We ran r²SCAN+rVV10 on Mg in P2/m and found that its theoretical bandgap energy is 0.0 eV. Measurements on Mg (P63/mmc) find a band gap of 0 eV (a metal, no gap).
We ran r²SCAN+rVV10 on ordered In₀.₂₅Ga₀.₇₅Sb in P4̄3m and found that its theoretical bandgap energy is 0.2 eV. In experiments on In0.25Ga0.75Sb (alloy, F-43m), the band gap is 0.5 eV (polycrystal, 300 K, electrical and optical).
When PdO₂ in Pnnm is calculated with HSE06, the theoretical bandgap energy is 2.3 eV.
When KMo₆O₁₂ in I4/m is calculated with HSE06, the theoretical bandgap energy is 1.2 eV.